r²SCAN gives ordered Ba₀.₅Sr₀.₅ZrO₃ in P4/mmm, #123 a V/N of 14.6 Å³ per atom.

rVV10 predicts that CoS₆Sr₂W in Fm-3m, #225 (at 4 GPa) has a largest local magnetic moment (spin contribution) of 0.858 μ_B.

In the lab, unstrained O3Rb2Sn2 (R-3m) shows a = 6.086, c = 15.101 Å (diffraction). PBE predicts that O₃Rb₂Sn₂ in R-3m, #166 (-0.5% isotropic strain within the (0001) plane) has an a-axis length of 6.207 Å, a c lattice constant of 15.36 Å, a mass density of 4.437 g/cm3, an average distance from each atom to its closest neighbor of 2.374 Å, a distance from oxygen to the closest atom in its first coordination shell of 2.078 Å and a largest O–ligand distance in the first coordination shell of 2.078 Å.

PBEsol gives Au2Ga in I4/mmm a compression modulus of 133 GPa.

PBE+U predicts that CaMnGe2O7 in Ama2 has a formation enthalpy of -2.11 eV atom⁻¹.

TPSS gives paraelectric hexagonal GaO₃Y (remark: doubtful: it includes the strain energy of another functional's geometry) an energy relative to the Pnma phase of 24.52 meV per atom.

As measured, CdS (F-43m) has a highest zone-centre phonon of 246 cm⁻¹ (film, 4.1 nm, 100 K, in situ resonant Raman). LDA gives greenockite (cadmium sulfide) ([11-20]–[0001] shear strain: +2.25%) (remark: without LO-TO splitting) a highest phonon wavenumber at q = 0 (without LO–TO splitting) of 307 cm^-1.

In the lab, unstrained CdMoO6Te (tetragonal, P-421m) shows a band gap of 3.59 eV. HSE06@PBE predicts that CdMoO₆Te in P-42₁m, #113 (+2.4% (001) biaxial strain, out-of-plane dimension fixed) has a calculated energy band gap of 4.64 eV.

PBEsol predicts that C₂Co₃Fe₃Pb₂ in Pmmm, #47 (+1% isotropic strain within the (100) plane) has a largest Fe–ligand distance in the first coordination shell of 1.957 Å and a perpendicular strain ε⊥ along the (100) normal of -0.634 %.

PBEsol predicts that Nb₃Si₄Zr in Pmm2, #25 has a formation enthalpy of -0.45 eV atom⁻¹.

PBEsol predicts that ordered GeZr₀.₅Ti₀.₅O₃ in I4mm, #107 has a CBM effective mass of 0.43 m₀.

PBEsol predicts that Fe₄Ni in Fmmm, #69 (-2% isotropic strain within the (001) plane) has a largest Ni–ligand distance in the first coordination shell of 2.414 Å and a perpendicular strain ε⊥ along the (001) normal of 1.580 %.

PBE+D3 gives ordered In₀.₅Ga₀.₅Se₀.₂₅Te₀.₇₅ in Pmm2, #25 an electronic density of states near the Fermi level (within about 0.2 eV) of 0.403 states/eV per atom.

As measured, BaTiO3 (P4mm) has a volume of 12.86 Å³/atom (diffraction). PBEsol gives tetragonal barium titanate in P4mm, #99 a V/N of 12.8 Å³ per atom.

PBE gives CCd₂Rb₄S₂ in P4/mmm, #123 a formation enthalpy of 0.07 eV atom⁻¹.

PBEsol gives InN₆Sc₂Y₃ in Pm, #6 ([100]–[010] shear strain: +1.8%) a CBM effective mass of 0.24 m₀.

PBE+D3 gives cubic potassium antimonide (at 2 GPa) (remark: without LO-TO splitting) a highest phonon wavenumber at q = 0 (without LO–TO splitting) of 130 cm^-1.

PBE gives CaCd2As2 in P-3m1 (-1.5% biaxial strain in the (0001) plane, other dimensions held) (remark: doubtful: the gap is so narrow that the bands may be inverted) a CBM effective mass of 0.04 m₀.

PET-OMat-S (machine-learned potential) gives ordered Hf₀.₅Zr₀.₅N in P3m1, #156 a Hill shear modulus of 133.2 GPa, a VRH Young's modulus of 337.8 GPa, a highest zone-center phonon frequency of the computed cell of 513.8 cm^-1, an E − E(P-3m1 ordering) of -5.259 meV per atom, a VRH Poisson's ratio of 0.268 and an isotropic aggregate VP of 6.362 km/s.

PET-MAD-S 1.6 (machine-learned potential) predicts that N₃NbTaZr in C2/m, #12 (remark: doubtful: the cells may differ in a second way, such as a distortion that only some of them made, so their differences needn't come from the stated change) has an E − E(Imm2 ordering) of -4.139 meV per atom.

PBE predicts that CsCl-type rhodium aluminide has a direction-averaged Drude plasma frequency of 4.843 eV and a direction-averaged ρλ of 17.12 10⁻¹⁶ Ω m².

PBE gives Sn3C2Ge in P3m1 a V/N of 21.1 Å³ per atom.

PBEsol gives TaOsInZn in P4mm (at 8 GPa) a calculated energy band gap of 0.00 eV.

PBEsol gives ordered Mg₀.₅Zn₀.₅O in P4/mmm, #123 (-0.75% isotropic strain within the (001) plane) a V/N of 9.5 Å³ per atom.